| Compound | Symmetry | System | experiment | Functional | Remark | Result |
|---|---|---|---|---|---|---|
| TlBr | Fm3̄m, No. 225 | constrained to the TlI lattice | unstrained TlBr (CsCl type, Pm-3m): band gap = 2.7 eV (approximate) | PBEsol | - | calculated band gap 2.28 eV |
| TaTiRu₂ | P4/mmm, No. 123 | biaxially strained by +3% in the (100) plane | - | PBEsol | - | volume 15.3 Å³/atom |
| BeAl | R3̄m, No. 166 | - | - | LDA | - | volume 12.5 Å³/atom |
| CsScMo₂O₈ | P3̄m1, No. 164 | - | - | HSEsol | - | calculated smallest direct gap 5.076 eV |
| Mg2Pb | P-3m1 | - | Mg2Pb (Fm-3m): volume = 26.62 Å³/atom (diffraction) | EAM (force field) | doubtful: it relaxed to a cell whose proportions differ from the given one's by over 8% | volume 25.3 Å³/atom |
| Zn₂SeTe | P3m1, No. 156 | - | - | r2SCAN | - | mean electron mass 0.13 m_e |
| SnSSe | - | 2D slab, in-plane strain: +1.6%, biaxial | - | PBE | doubtful | hole mass (harmonic mean over directions) 0.576 m_e |
| Ti₃Ta₃Al₂C₄ | P3̄m1, No. 164 | - | - | LAK | - | density of states within about 0.4 eV of the Fermi level 0.288 states/eV per atom |
| FeCo2NiB4 | Pm | -1% biaxial strain in the (010) plane | - | MS2 | - | calculated band gap 0.00 eV |
| Zn₂SnGeO₆ | C2/m, No. 12 | uniaxial strain ε = -2% along [001] | - | PBEsol | - | energy relative to the unstrained cell 3.680 meV/atom; uniaxial stress, positive in tension -4.946 GPa |
| Sn4Se3S | Pm-3m | - | - | PBE | - | density 5.704 g/cm³; mean distance to the nearest neighbour 3.003 Å; lattice constant a 6.005 Å; mean distance from the Sn site to its 6 nearest neighbours 3.003 Å |
| TiSi₃O₈ | Cmmm, No. 65 | - | - | PBEsol | - | volume 8.6 Å³/atom |
| Mn₂HfTiO₆ | R3, No. 146 | biaxially strained by +1% in the (0001) plane | - | HSE06 | - | net moment 0.00 μB/atom |
| InGa₃Te₄ | P3m1, No. 156 | - | - | PBE+D3 | - | volume 32.4 Å³/atom |
| Fe₃SbO₇ | R3m, No. 160 | - | - | CHGNet 0.3.0 (machine-learned potential) | - | bulk modulus 87 GPa |
| PbCdSSe | R3m, No. 160 | - | - | HSE06 | - | calculated smallest direct gap 1.504 eV |
| GeS₂-II | - | biaxially strained by -1.5% in the (110) plane | - | LDA | - | mean electron mass 0.63 m_e |
| MgZnSi₂N₄ | P2₁, No. 4 | - | - | HSE06@PBE | - | calculated smallest direct gap 5.312 eV |
| fluorite-type CoSi₂ | - | at 10 GPa | CoSi2 (Fm-3m) at ambient pressure: volume = 12.87 Å³/atom (diffraction) | PET-OMat-S (machine-learned potential) | - | volume 12.3 Å³/atom |
| ZrSnTe₄ | - | 2D slab | - | r2SCAN | - | density of states within about 0.2 eV of the Fermi level 0.250 states/eV per atom |
| SiTi | Fm3̄m, No. 225 | biaxially strained by -0.5% in the (001) plane | - | PBEsol | - | lowest optical phonon at the zone centre (negative if imaginary) 405.7 cm⁻¹ |
| cubic CsCaBr₃ | - | - | - | HSE06@PBE | - | calculated smallest direct gap 5.810 eV |
| SnNbO₃ | Pm3̄m, No. 221 | - | - | MACE-MPA-0 (machine-learned potential) | - | shear modulus (Hill average) 44.82 GPa; Young's modulus (Hill average) 124.7 GPa; elastic constant C11 283.2 GPa; elastic constant C12 144.3 GPa; elastic constant C44 33.19 GPa; Poisson's ratio (Hill average) 0.391 |
| TlPbI₃ | Cmcm, No. 63 | - | - | LDA | - | energy of formation -0.89 eV/atom |
| LiMnPO4 | Pnma | +3% uniaxial strain along [001], other dimensions held | - | PBEsol | not the ground state | calculated band gap 1.99 eV |
| LiNa₂SbI₆ | P4/m, No. 83 | - | - | SevenNet-l3i5+D3(BJ) (machine-learned potential) | - | elastic constant C44 4.54 GPa; Poisson's ratio (Hill average) 0.349; longitudinal speed of sound in a polycrystal 2.533 km/s; transverse speed of sound in a polycrystal 1.220 km/s; elastic Debye temperature 122.9 K |
| NaCl-type TmAs | - | - | - | r2SCAN | - | mean Fermi velocity 1.202 10⁵ m/s; spin polarisation near the Fermi level -90.08 %; largest spin moment on one atom 1.627 μB |
| orthorhombic La₂Ti₂O₇ | Cmc2₁, No. 36 | biaxially strained by +1% in the (001) plane | unstrained La2Ti2O7 (monoclinic perovskite, P21): band gap = 3.8 eV | r2SCAN | - | calculated band gap 3.15 eV |
| h-BN | P6₃/mmc, No. 194 | biaxially strained by +2% in the (0001) plane | - | rev-vdW-DF2 | - | mean in-plane stress, positive in tension 19.58 GPa |
| In₂GaP₂As | I4̄m2, No. 119 | - | - | PBE | - | calculated smallest direct gap 0.481 eV |
| AlTaO₄ | I4̄m2, No. 119 | - | - | r2SCAN | - | calculated band gap 2.76 eV |
| In₂AlP₂Sb | Imm2, No. 44 | - | - | PET-OMAD-S (machine-learned potential) | - | lowest optical phonon at the zone centre (negative if imaginary) 53.50 cm⁻¹ |